First-principles data

| crystal | space group | case | method | remark | result | observed |
|---|---|---|---|---|---|---|
| single H substituting for one O in amorphous In–Zn oxide of composition In:Zn = 5:1 | - | mean over sites, Fermi level at the conduction band minimum, against ½O2 and ½H2 | DFT (r2SCAN) | a learned potential made the glass; not checked against measurements; some of its traps are shallow in r2SCAN, and may ionise in a larger cell | defect formation energy E^f[X^q] for q = -1 5.04 eV | - |
| YCo2B2 | I4/mmm | - | DFT (r2SCAN) | - | a-axis lattice constant 3.5314 Å; unit-cell parameter c 9.4233 Å | a = 3.563, c = 9.33 Å (diffraction) |
| gaseous NI3 | - | name: nitrogen triiodide | binary-encounter-Bethe (BEB) theory on Hartree-Fock orbitals with an ωB97M-V threshold | not checked against measurements | Maxwellian EII rate coefficient at kT_e = 2 eV 9.5e-16 m³/s; Maxwellian EII rate coefficient at kT_e = 3 eV 6.5e-15 m³/s; Maxwellian EII rate coefficient at kT_e = 5 eV 3.5e-14 m³/s; Maxwellian EII rate coefficient at kT_e = 10 eV 1.5e-13 m³/s | - |
| gas-phase dissociative electron attachment e⁻ + CoMe2 → CoMe⁻ + CH3 | - | - | r2SCAN-D4//ωB97X-D3(BJ) | not checked against measurements; a ground state's spin is unsure | thermochemical threshold Eth(0 K) 1.23 eV | - |
| amorphous mixed oxide of indium, gallium and zinc in the atomic proportions 5:1:6 | - | Ga atom (bonded to 4 O; 3.09 Å from the defect) at interstitial H (charge -1; as H on metal; nearest metals Zn at 1.7 Å, In at 2.0 Å, In at 2.6 Å, Zn at 3.0 Å and Ga at 3.1 Å) | DFT (r2SCAN) | not checked against measurements; a learned potential made the glass; usually not the lowest form at this charge; without the cell's charged background, about 0.2 eV higher per unit of positive charge; with the core hole its sign may differ | initial-state contribution to the Ga 1s binding energy shift from the average over Ga atoms in the defect-free film 0.61 eV; initial-state Ga 1s core-level binding energy shift relative to the same atom in the defect-free structure 0.19 eV | - |
| surface step CH2CHCHCHO* + O* → CH2CHCHCO* + OH* on the (0001) face of ruthenium | - | - | harmonic transition-state theory on r2SCAN+rVV10//rev-vdW-DF2 | the same calculation in rev-vdW-DF2 missed its lab check on barriers | log10 of the site-normalized forward rate constant in s⁻¹ at unit coverages, 200 °C -1.9; log10 of the site-normalized forward rate constant in s⁻¹ at unit coverages, 300 °C 0.7; log10 of the site-normalized forward rate constant in s⁻¹ at unit coverages, 400 °C 2.6; log10 of the reverse rate coefficient in s⁻¹ per surface site at 300 °C, for unit coverages of the reacting species 4.2 | - |
| atomic Br adsorbed on bare NiSi(010), in the setting Pnma, whose b is the shortest axis | - | coverage 0.89 per nm² | RPBE | not checked against measurements; the thin slab distorts; the surface is metastable, as it has a lower form | E_ads (negative for stable adsorption) -2.87 eV; binding energy relative to ½ Br2 (negative = more stable than ½ Br2) -1.75 eV | - |
| low-density amorphous InGaZnO4 (4.75 g/cm³) | - | O atom (bonded to 2 In and 1 Ga; 3.00 Å from the defect) at an O vacancy (charge 0; the missing O was bonded to 1 In and 1 Ga; nearest metals In at 1.6 Å, Ga at 1.6 Å, In at 3.2 Å, Zn at 3.6 Å and Ga at 3.8 Å) | LAK on r2SCAN geometries | such values missed their lab check; a learned potential made the glass | ¹⁷O quadrupole coupling C_Q (eQV_zz/h) -3.97 MHz | - |
| Gd-doped m-ZrO2 (P21/c), 6.25 cat% Gd, with 1.56% compensating O vacancies | - | stress-free, one quasi-random Zr30Gd2O63 cell | DFT (LDA) | not checked against measurements | min(apc, bpc, cpc) 5.127 Å; middle pseudocubic lattice parameter 5.186 Å; length of the longest pseudocubic cell edge 5.275 Å | - |
| Si | Fd-3m | In on Si's site at the 90° Shockley partial, Burgers vector 1/6⟨112⟩, line along ⟨110⟩, glide plane (111), core structure: glide set, with the double-period reconstruction, one defect per 15.4 Å of line | DFT (r2SCAN) | not checked against measurements | ε(0/-1) − E_VBM in the bulk 0.07 eV | - |
| 4H-SiC | P63mc | Pt on Si's site, 4H polytype, hexagonal (h) Si site, charge +2, no free-carrier scattering, averaged over directions | HSE06 (partly with r2SCAN force constants) + T-matrix and Boltzmann transport | the same calculation in r2SCAN missed its lab check on dopants that give free carriers; the defect's scattering is probably a little low; rough, as it's largely extrapolated to long waves; from a small supercell, whose images affect the defect strongly | lattice thermal conductivity at 300 K for a defect concentration of 1 × 10²¹ cm⁻³ 37.7 W/(m K) | - |
| O-covered Mo(110) (0.50 ML, threefold sites, 2×1) | - | Cl atom (in Cl3Hf; bonded to Hf) of reacted HfCl4 (split into Cl3Hf (on Mo and O) and Cl (on Mo)), coverage 0.89 per nm² | r2SCAN+rVV10 | other products may be lower | bond length d(Cl-Hf) 2.33 Å; height above the topmost non-hydrogen atom of the adsorbate-free surface 3.6 Å | - |
| a single Ru adatom on TiN(111), with a full layer of F in the places of the next N | - | - | r2SCAN+rVV10 | an idealized termination | shortest adatom–F bond length at the saddle point of the hop with the lowest activation energy 1.99 Å; saddle-point height over the outermost atom of the clean surface, lowest-energy hopping path 0.71 Å; q_Bader at the saddle point of the easiest hop -0.12 e; abs(μ_spin) on the adatom (Hirshfeld, easiest-hop saddle) 0.00 μ_B | - |
| copper (Cu) | Fm-3m | (111) cleavage with Zn replacing Cu atoms at the fracture plane, 4.52 Zn per nm² or 1 per 4 primitive cells of the plane, neutral cell, cut between atomic planes 2.06 Å apart | DFT (r2SCAN) | - | ideal work of separation (rigid, fully separated) 2.966 J m-2 | - |
| Si substituting for Co at the asymmetric 61.9° grain boundary (1 -5 5)/(-7 -1 1) (Σ17) in fluorite CoSi2 | - | lowest arrangement found, 1.98 antisite atoms per nm² | PBEsol + Landauer transport | the same calculation in r2SCAN missed its lab check on pure metals' clean boundaries; includes any change in the boundary's own structure; a lower structure may exist; may not be converged | impurity-induced excess boundary resistance (resistance × area) -1.274 fΩ m² | - |
| the gas-phase dissociative ionization e⁻ + SbEt2 → SbEt + C2H5⁺ + 2 e⁻ | - | - | B2GP-PLYP-D3(BJ)//ωB97X-D3(BJ) | not checked against measurements | thermochemical threshold Eth(0 K) 10.15 eV | - |
| F-covered bixbyite In2O3(111) with 3.4 F atoms per nm² | - | reaction InH* + F* + H2(g) → InH2* + HF(g) at a top In atom (originally bonded to 3 O and 3 F), 1.78 nm² cell | RPBE//r2SCAN+rVV10 | not checked against measurements; a state may be metastable | ΔE_uptake of the ligand 1.27 eV | - |
| isolated neutral P–Cs atom pair | - | lowest electronic state found, spin-unrestricted | scalar-relativistic ωB97M-V | unlike r2SCAN's | net number of unpaired electrons at 0.25 Å 2; net number of unpaired electrons at 1 Å 0.00; net number of unpaired electrons at 2.4 Å 0.00 | - |
| gas-phase dissociative ionization e⁻ + ZnMe2(NHMe2) → ZnMe2 + HNMe2⁺ + 2 e⁻ | - | - | PBE0-D3(BJ)//ωB97X-D3(BJ) | not checked against measurements | thermochemical threshold Eth(0 K) 8.42 eV | - |
| a-Si3N4 with 4.3 NH2 sites and 4.3 NH sites per nm² of surface | - | O atom (in a molecule with no bond to the surface; bonded to C; accepting an H bond from N) of intact adsorbed HCOOH, coverage 0.86 per nm² | r2SCAN ΔSCF on r2SCAN+rVV10 geometries | its lab check passed, but had no case like this; one small patch, and a learned potential made the glass; the surface is metastable, as it has a lower form; less sure, as electrons probably drifted into a level that the hole pulls down | O 1s XPS binding energy referred to the vacuum level of the surface before adsorption and calibrated to a single measured peak 536.14 eV | - |
| amorphous SiO2 with 4.1×10¹⁴ OH/cm² | - | HfCl4 adsorbed on a full inhibitor layer of methanesulfonic acid (bound by MeSO3H + OH* → CH3SO3* + H2O; 3.4 per nm²), 1.45 nm² cell, gas at 10 Pa | transition-state theory on optB88-vdW//r2SCAN+rVV10 | not checked against measurements; one patch of a glass that a learned potential made; the slab has a lower form; with estimated vibrations | common logarithm of the fraction of sites occupied by the intact molecule at equilibrium at 250 °C, disregarding reactions -2.8 | - |
| lithium tantalate (LiTaO3) | R3c | LiNbO3-type structure | DFT (r2SCAN) | - | a-axis lattice constant 5.136 Å; unit-cell parameter c 13.798 Å | a = 5.153, c = 13.78 Å (rhombohedral perovskite) |
| the reaction Cu(acac)2* → Cu(CH3C(O)CHC(CH2)O)(acac)* + H* on Al-terminated θ-CuAl2(001) precovered with 21.9 Cu per nm² | - | 1.83 nm² cell, acac: acetylacetonate | RPBE//rev-vdW-DF2 | counts from the reactant's rearranged layer; the top may be too high, as its layer is in a higher form than the reactant's; the layer is metastable; the clean surface was searched harder than the layer; it binds differently on the clean surface | ETS(covered) − ETS(clean), both relative to the gas phase 1.97 eV | - |
| otherwise H-covered Ge0.875Sn0.125(001)-2×1, strained to the lattice of Ge (−1.9%) | - | reaction SiHCl3(g) → SiHCl2* + Cl* (dissociative adsorption) at the two atoms of one dimer (bare Ge and bare Ge), 2.56 nm² cell | HSE06-D3(BJ)//r2SCAN+rVV10 | not checked against measurements; one random arrangement of the alloy | adsorption energy of the reactant before it reacts (negative values mean binding) -0.54 eV; reaction energy relative to the separated reactants -1.75 eV | - |